Simulation summary

orthorhombic HfWO5 (Pmn21, No. 31)
functional: PET-MAD-S 1.6 (machine-learned potential)
atomic volume: 14.2 Å³ per atom

SiGe5C2 (P3m1)
functional: vdW-DF
atomic volume: 18.9 Å³ per atom

orthorhombic ordered Sn0.5Ge0.5O2 (Pmn21, No. 31), -3% (010) biaxial strain
functional: PBE
atomic volume: 10.9 Å³ per atom

P-gold monobromide, under uniaxial strain of -0.75% in the [100] direction
functional: PBE+D3(BJ)
atomic volume: 27.2 Å³ per atom
experiment: unstrained AuBr (P42/ncm): volume = 28.02 Å³/atom (diffraction)

CsCl-type TlI (Pm-3m)
functional: PET-MAD-S 1.6 (machine-learned potential)
atomic volume: 38.6 Å³ per atom
experiment: volume = 36.99 Å³/atom (diffraction)

monoclinic Y3In2Al2GaN8 (Cm, No. 8)
functional: PBEsol
atomic volume: 11.9 Å³ per atom

TaNb2CN2 (C2)
functional: LDA
atomic volume: 10.7 Å³ per atom

Sn2PbSiO8 (I-4m2)
functional: MACE-MPA-0 (machine-learned potential)
atomic volume: 12.7 Å³ per atom

monoclinic LaFe3B4O12 (C2, No. 5)
functional: PBE+U
atomic volume: 10.6 Å³ per atom
experiment: LaFe3B4O12 (R32): volume = 10.09 Å³/atom (diffraction)

tetragonal Ca3Hf3Cd2C2 (P-4m2, No. 115), -3% (001) biaxial strain
functional: PBEsol
atomic volume: 20.0 Å³ per atom

Ca6N2PAs (P4/mmm)
functional: PET-OMat-S (machine-learned potential)
atomic volume: 21.4 Å³ per atom

rhombohedral TaNb3C2N2 (R-3m, No. 166), -1.6% (0001) biaxial strain
functional: PBE
atomic volume: 10.8 Å³ per atom

cubic Sr2NiWO6 (Fm-3m)
functional: PET-OMat-S (machine-learned potential)
atomic volume: 12.8 Å³ per atom
experiment: Sr2NiWO6 (I4/m): volume = 12.22 Å³/atom (diffraction)

orthorhombic TiVSiGe (Pmm2, No. 25)
functional: rSCAN
atomic volume: 14.5 Å³ per atom

tetragonal Rb2PbCdCl6 (P4/mmm, No. 123), pressurized to 3 GPa
functional: PBEsol
atomic volume: 29.0 Å³ per atom

cubic K2TaVO6 (Fm-3m, No. 225)
functional: PBEsol
atomic volume: 11.7 Å³ per atom

tetragonal CaTl2Sn (P4/mmm, No. 123)
functional: PET-OMAD-S (machine-learned potential)
atomic volume: 26.5 Å³ per atom

rhombohedral Al4Ga3As7 (R3m, No. 160), R3m-type order, 43% pairs of dissimilar atoms
functional: PET-OMat-S (machine-learned potential)
atomic volume: 23.7 Å³ per atom

trigonal ordered Cd0.5Zn0.5S (P3m1, No. 156), under uniaxial strain of +1% in the [0001] direction
functional: PBEsol
atomic volume: 22.0 Å³ per atom

TiNbAl6 (Cmmm), -1% uniaxial strain along [100]
functional: optB88-vdW
atomic volume: 16.1 Å³ per atom

rhombohedral MnCoNi6 (R-3m, No. 166), pressurized to 16 GPa
functional: MEAM (force field)
atomic volume: 10.4 Å³ per atom

tetragonal Rh2Cu (I4/mcm, No. 140)
functional: PBE
atomic volume: 13.9 Å³ per atom

tetragonal BaCoAgIn2 (I4mm, No. 107)
functional: PBEsol
atomic volume: 23.6 Å³ per atom

monoclinic LiMoP2O8 (P21/c, No. 14), under uniaxial strain of -1.5% in the [100] direction
functional: CHGNet 0.3.0 (machine-learned potential)
atomic volume: 12.6 Å³ per atom